Calculations on Ge2Si [I-4m2] (ε_biax = +1% in the (110) plane) with rev-vdW-DF2 (remark: without LO-TO splitting) yield a highest optical phonon frequency at Γ of 385 cm-1. Calculations on rhombohedral elemental antimony [R-3m] with DFT-PBEsol (remark: doubtful: the k-mesh, or the interpolation on it, may be too coarse) yield a DOS within ~0.2 eV of EF of 0.089 states/eV per atom. Calculations on PtCu3 [Pm-3m] (at 5 GPa) with revTPSS yield an atomic volume of 12.1 Å^3/atom. Calculations on Hg6TeS2Se3 [C2] with Stillinger-Weber (force field) yield a shear modulus (VRH average) of 19.39 GPa, an aggregate Young's modulus Y (VRH) of 52.04 GPa, a Hill-averaged Poisson ratio of 0.342, a longitudinal sound speed in the polycrystalline material of 3.157 km/s, an aggregate shear-wave velocity VS of 1.548 km/s and a Debye temperature derived from elastic moduli of 170.7 K. With DFT (r2SCAN), we obtain for HfZrTi2O8 [Cm] (applied [010]–[100] shear of +3.38%) (remark: doubtful) an electron effective mass of 2.38 m0. Calculations on double perovskite caesium silver indium bromide with DFT-PBE yield an atomic volume of 35.2 Å^3/atom. Calculations on BaAl2ZrO6 [I-42m] with DFT (LDA) yield a hole effective mass (harmonic mean over directions) of 0.970 m0. Calculations on In4PSb3 [Pmm2] with DFT (r2SCAN) yield an a-axis lattice constant of 4.518 angstrom, a lattice constant b of 9.068 angstrom, a unit-cell parameter c of 6.378 angstrom, a ρ of 5.437 g/cc and an average distance from each atom to its closest neighbor of 2.705 angstrom. Calculations on C15 ScAl2 [Fd-3m] (at 10 GPa) with PET-OMAD-S (machine-learned potential) (remark: without LO-TO splitting) yield a highest optical phonon frequency at Γ of 549 cm-1. Calculations on SnGe5Te6 [Pm] with DFT-PBEsol (remark: doubtful: the gap is so narrow that the bands may be inverted) yield an electron effective mass of 0.19 m0. Calculations on a two-dimensional crystal of HfSSe with RPBE yield a ΔEf of -1.43 eV/atom. Calculations on diopside (calcium magnesium disilicate) [C2/c] (ε_biax = -2% in the (001) plane) with PET-OMat-S (machine-learned potential) yield an atomic volume of 11.1 Å^3/atom. Experimentally, unstrained CaMgSi2O6 (C2/c) has a volume of 10.98 Å³/atom (diffraction). Calculations on Ba2ZrPbO6 [Fm-3m] (ε_biax = -0.75% in the (111) plane) with DFT-PBEsol (remark: doubtful) yield a hole effective mass (harmonic mean over directions) of 1.233 m0. Calculations on RbBr2F [P4/mmm] with DFT-PBE yield a theoretical band gap of 1.50 eV. With PET-OMat-S (machine-learned potential), we obtain for tetrasodium silicate [P-1] (-2% [010] uniaxial strain) an atomic volume of 13.1 Å^3/atom. When unstrained Na4SiO4 (P-1) is measured, the volume is 12.71 Å³/atom (diffraction). Calculations on WVS3Se [P3m1] with PBE+D3(BJ) yield a net magnetization of 0.13 μB per atom. With DFT (r2SCAN), we obtain for TaNb7C4N4 [C2] an a-axis lattice constant of 8.291 angstrom, a lattice constant b of 10.41 angstrom, a unit-cell parameter c of 5.724 angstrom, a ρ of 8.687 g/cc, an average distance from each atom to its closest neighbor of 2.231 angstrom and a lattice parameter β (conventional cell) of 133.6 degrees. With DFT (LDA), we obtain for ditantalum pentoxide [C2/m] (ε_biax = -1% in the (001) plane) an electron effective mass of 0.43 m0. Calculations on Ti2CN [C2/m] with DFT-PBE yield a ΔEf of -1.39 eV/atom. With MEAM (force field), we obtain for ε-elemental iron a shear modulus (VRH average) of 46.77 GPa, an aggregate Young's modulus Y (VRH) of 128.8 GPa and a ΔE vs. BCC of 29.49 meV/atom. In experiments on Fe (Im-3m), the shear modulus is 81.6 GPa (293 K). In experiments on Fe (α, Im-3m), the Young's modulus is 210 GPa (293 K). With PBE+D3(BJ), we obtain for VSnS4 [P-3m1] a shear modulus (VRH average) of 25.44 GPa, an aggregate Young's modulus Y (VRH) of 63.28 GPa, a c11 of 133.5 GPa, a c12 of 37.36 GPa, a c13 of 16.95 GPa and a c33 of 37.23 GPa. With GFN1-xTB (tight binding), we obtain for SnSi9 [R3m] an atomic volume of 22.8 Å^3/atom. Calculations on 2H-carborundum (applied [0001]–[1-100] shear of +1.12%) with DFT-PBEsol (remark: without LO-TO splitting) yield a highest optical phonon frequency at Γ of 828 cm-1. When unstrained SiC (3C (zinc blende), F-43m) is measured, the highest zone-centre phonon is 797.5 cm⁻¹ (292 K, FTIR reflectance). Calculations on lead zirconate titanate 50/50 [Pmm2] (applied [100]–[001] shear of +3.38%) with DFT (LDA) (remark: doubtful) yield an electron effective mass of 0.87 m0. Calculations on Ru3IrO8 [C2/m] with DFT (r2SCAN) yield a DOS within ~0.4 eV of EF of 0.483 states/eV per atom. Calculations on BaSrGa2As2 [Pm] with DFT-PBEsol (remark: doubtful: the gap is so narrow that the bands may be crossed or inverted) yield a theoretical band gap of 0.08 eV. With MACE-MPA-0 (machine-learned potential), we obtain for Na2CdSnSe4 [I-42m] an atomic volume of 26.5 Å^3/atom. Calculations on CaY6Ag [P-6m2] with DFT (r2SCAN) yield an atomic volume of 31.2 Å^3/atom. With DFT-PBE, we obtain for zinc telluride (remark: without LO-TO splitting) a highest optical phonon frequency at Γ of 168 cm-1. Experiment gives ZnTe (F-43m) a highest zone-centre phonon of 177 cm⁻¹ (zinc blende, single crystal, 300 K, off-resonance Raman). Calculations on Cd3PBi [Cmme] (at a pressure of 2 GPa) with PBE+D3(BJ) yield a theoretical band gap of 0.00 eV. With r2SCAN+rVV10, we obtain for tausonite (strontium titanium trioxide) (-0.8% [110] uniaxial strain) an E_strained − E_unstrained of 0.804 meV/atom and a σ_uniaxial (tensile > 0) of -2.487 GPa. With DFT-PBEsol, we obtain for MgZr2O5 [Cmcm] a largest Mg–ligand distance in the first coordination shell of 2.252 angstrom.